First-principles data

1. cubic Ca₂AuSb (space group No. 225): PBE0 calculated band gap 1.19 eV
2. monoclinic TaW₂ReP₄ (space group No. 5): HSE12s calculated band gap 0.00 eV
3. orthorhombic Hf₄CN₃ (space group No. 65): hybrid DFT (HSE06) calculated band gap 0.00 eV
4. tetragonal Zr₃S₂ (space group No. 139): r²SCAN+D3(BJ) calculated band gap 0.00 eV
5. tetragonal LaCu₂BiO₂S₂ (space group No. 99): DFT-PBEsol calculated band gap 0.61 eV
6. monoclinic PbCd₃Se₂S₂ (space group No. 5), +3% shear strain between [001] and [010]: PBEsol+D3(BJ) calculated band gap 1.39 eV
7. Si3C (space group Imm2), -1.5% biaxial strain in the (001) plane: WC calculated band gap 0.00 eV
8. half-Heusler ZrRhBi, +2% biaxial strain in the (001) plane: SCAN calculated band gap 1.09 eV
9. tetragonal Mo₂IrSi₃ (space group No. 123), +3% biaxial strain in the (110) plane: hybrid DFT (HSE06) calculated band gap 0.00 eV
10. trigonal Li₃LaSb₂ (space group No. 164): hybrid DFT (HSE06) calculated band gap 0.40 eV
11. Cu3Au-type VPt₃, -1.5% uniaxial strain along [001]: hybrid DFT (HSE06) calculated band gap 0.00 eV
12. spinel Mg₂GeO₄: GW (G₀W₀@HSE06) calculated band gap 6.69 eV [lab value: Mg2GeO4 (spinel, Fd-3m): optical gap = 5.1 eV (film, spectroscopic ellipsometry)]
13. tetragonal Zn₂SnSiAs₄ (space group No. 121): HISS calculated band gap 1.10 eV
14. rhombohedral Cd₄SnSe₂Te₃ (space group No. 160), on the lattice of Pb4SnSe2Te3: hybrid DFT (HSE06) calculated band gap 0.34 eV
15. orthorhombic La₂Cd₄Zn₂GaSn (space group No. 21): DFT-PBEsol calculated band gap 0.00 eV
16. GaAl4N5 (space group I4/m): AM05 calculated band gap 3.34 eV
17. trigonal HfZrTi₂S₈ (space group No. 156): HISS calculated band gap 1.39 eV
18. trigonal ZnP₂ (space group No. 164), on the lattice of HgP2: MS2 calculated band gap 0.00 eV [lab value: unstrained ZnP2 (P41212): band gap = 2.21 eV (optical spectra)]
19. monoclinic SrAsH (space group No. 11): DFT-PBEsol calculated band gap 0.34 eV
20. rhombohedral KTlO₂ (space group No. 166): B3LYP calculated band gap 2.28 eV
21. orthorhombic CaZnGa₂Al (space group No. 22): DFT (LDA) calculated band gap 0.00 eV
22. rhombohedral Pb₂SeTe (space group No. 166), -1.5% biaxial strain in the (0001) plane: hybrid DFT (HSE06) calculated band gap 0.69 eV [lab value: unstrained PbSe0.5Te0.5 (alloy, Fm-3m): band gap = 0.3 eV (300 K, optical gap)]
23. tetragonal Cu₂ScAlS₄ (space group No. 121): PBE0 calculated band gap 3.43 eV
24. LaNiCuGa (space group R3m), +3% uniaxial strain along [1-100]: hybrid DFT (HSE06) calculated band gap 0.00 eV
25. ZrIr2Zn (space group P4/mmm): hybrid DFT (HSE06) calculated band gap 0.00 eV
26. orthorhombic Ta₃TiCo₂ (space group No. 42): DFT (r2SCAN) calculated band gap 0.00 eV
27. hexagonal Ta₂NbSn₃Se₆ (space group No. 189): hybrid DFT (HSE06) calculated band gap 0.00 eV
28. rhombohedral Ga₂AlAs₂Sb₅ (space group No. 160): DFT-PBEsol calculated band gap 0.00 eV
29. rhombohedral Al₆Si₅ (space group No. 167): r²SCAN+D3(BJ)-ATM calculated band gap 0.75 eV
30. rhombohedral PbZn₃Se₄ (space group No. 160): SCAN calculated band gap 0.96 eV
31. ZnFeSb (space group P4/nmm): PBEsol+SOC calculated band gap 0.00 eV
32. monoclinic Sn₂TaNbO₇ (space group No. 8), +2% uniaxial strain along [001]: DD-RSH-CAM calculated band gap 3.11 eV